- CdPbSe₄Sn₂ (C2/m): r²SCAN atomic volume 27.0 Å³ per atom
- dititanium carbide (Ti₂C) (P-3m1): PET-OMAD-S (machine-learned potential) atomic volume 13.0 Å³ per atom
- GaVZn₂ (C2/m): PET-OMat-S (machine-learned potential) atomic volume 14.2 Å³ per atom
- rock-salt gallium nitride (Fm-3m), [001] axis strained uniaxially by +2%: r²SCAN atomic volume 9.5 Å³ per atom; vs experimental value: unstrained GaN (P63mc): volume = 11.52 Å³/atom (diffraction)